{"formula": "InAlP2", "sg": "P3m1, #156", "experiment": "Al0.5In0.5P (alloy, F-43m): smallest direct gap 2.61 eV (film, 6e+17 carriers per cm³, p-type cladding layer in laser structure, photoreflectance)", "xc": "GW (G0W0@PBE)", "computed band gap [eV]": 2.11}
{"formula": "RbLi6BiO6", "sg": "R-3m", "xc": "mBJ", "computed band gap [eV]": 2.51}
{"formula": "CaCu3Ti4O12", "sg": "Im-3, #204", "case": "-0.75% biaxial strain in the (001) plane", "experiment": "unstrained CaCu3Ti4O12 (Im-3): band gap 1.27 eV (indirect)", "xc": "DFT (PBE)", "remark": "doubtful", "computed band gap [eV]": 0.00}
{"formula": "NbVO5", "sg": "Cm, #8", "case": "-3.6% biaxial strain in the (001) plane", "xc": "DFT (PBE)", "computed band gap [eV]": 1.89}
{"formula": "InGaNSb", "sg": "Pm, #6", "xc": "HSEsol", "computed band gap [eV]": 0.00}
{"formula": "AgCuS", "sg": "Cmcm", "experiment": "AgCuS (room-temperature orthorhombic (beta), Cmc21): band gap 0.9 eV (optical diffuse reflectance)", "xc": "GW (G0W0@LDA)", "remark": "doubtful: the step to a band edge, which was taken from another method's bands, may not hold here", "computed band gap [eV]": 0.53}
{"formula": "Sn2Si4C5Ge", "sg": "Cm, #8", "case": "+6.75% shear strain between [010] and [100]", "xc": "rev-vdW-DF2", "computed band gap [eV]": 0.00}
{"formula": "SnSi5C6", "sg": "P3m1, #156", "xc": "DFT (PBE)", "computed band gap [eV]": 0.91}
{"formula": "hcp Nb", "sg": "P63/mmc", "experiment": "Nb (phase not stated): band gap 0 eV (a metal, no gap)", "xc": "AM05", "computed band gap [eV]": 0.00}
{"formula": "wurtzite ZnS", "case": "started as wurtzite", "experiment": "band gap 3.91 eV (2H, 2 K, gap at Gamma)", "xc": "r²SCAN+D4", "computed band gap [eV]": 2.83}
{"formula": "ZrS2", "sg": "P-3m1, #164", "case": "-2.25% biaxial strain in the (0001) plane", "experiment": "unstrained ZrS2 (P-3m1): band gap 1.82 eV", "xc": "HSE06@PBE", "computed band gap [eV]": 1.40}
{"formula": "Nb3WO8", "sg": "C2/m, #12", "case": "-1.5% uniaxial strain along [010]", "xc": "DFT (PBE)", "computed band gap [eV]": 0.00}